When Au2 In3 Ni2 Sn3 [P3m1] (+1.6% biaxial strain in the (10-10) plane) is calculated with DFT (PBEsol), the volume is 20.8 Å³ per atom.
When KLaRu2O6 [P4/mmm] (-1% biaxial strain in the (100) plane) is calculated with DFT (PBEsol), the volume is 11.8 Å³ per atom.
When rocksalt AlN (-3% biaxial strain in the (001) plane) is calculated with DFT (PBEsol), the volume is 8.0 Å³ per atom. Experimentally, unstrained AlN (P63mc) has a volume of 10.43 Å³/atom (diffraction).
We ran DFT (PBEsol) on Co3 Pt2 Si10 [C2/m] and found that its volume is 13.8 Å³ per atom.
We ran PET-OMat-S (machine-learned potential) on NbTi3O8 [P2/m] and found that its volume is 11.1 Å³ per atom.
When Sn2Si4C5Ge [P3m1] (+2.4% biaxial strain in the (10-10) plane) is calculated with SevenNet-0 (machine-learned potential), the volume is 14.3 Å³ per atom.
We ran DFT (PBEsol) on ordered Cd0.5Hg0.5S0.5Se0.5 [R3m] (-1% uniaxial strain along [0001]) and found that its volume is 26.7 Å³ per atom.
We ran PET-MAD-S 1.6+D3(BJ) (machine-learned potential) on Sn5S7Se3 [P3m1] (P3m1 order with 20% unlike pairs) and found that its volume is 23.8 Å³ per atom.
When S2 V1 [Pa-3] (-2% biaxial strain in the (001) plane) is calculated with CHGNet 0.3.0 (machine-learned potential), the volume is 15.7 Å³ per atom.
When Co6 Ge6 Mg1 [P6/mmm] is calculated with SevenNet-l3i5 (machine-learned potential), the volume is 13.2 Å³ per atom. Experimentally, it has a volume of 13.27 Å³/atom (diffraction).
When Al1 Bi1 Ca2 O6 [Fm-3m] (at 6 GPa) is calculated with DFT (PBEsol), the volume is 11.6 Å³ per atom.
We ran MACE-MPA-0 (machine-learned potential) on Fe9 Pd2 Pt1 [P4/mmm] (+1% biaxial strain in the (001) plane) and found that its volume is 13.0 Å³ per atom.
When C6 Ta2 W3 Zr1 [Cm] (-0.8% uniaxial strain along [010]) is calculated with PET-OMat-S (machine-learned potential), the volume is 11.1 Å³ per atom.
When Cd1 Mn1 Te2 [I-42d] is calculated with DFT (PBE) (remark: not the ground state), the volume is 34.0 Å³ per atom.
When CoFe [P-6m2] (-0.5% biaxial strain in the (0001) plane) is calculated with MEAM (force field), the volume is 11.4 Å³ per atom. As measured, unstrained CoFe (Pm-3m) has a volume of 11.66 Å³/atom (diffraction).
When Au1 Be1 [R-3m] is calculated with PBEsol+SOC, the volume is 13.1 Å³ per atom. As measured, Au1 Be1 (P213) has a volume of 12.71 Å³/atom (diffraction).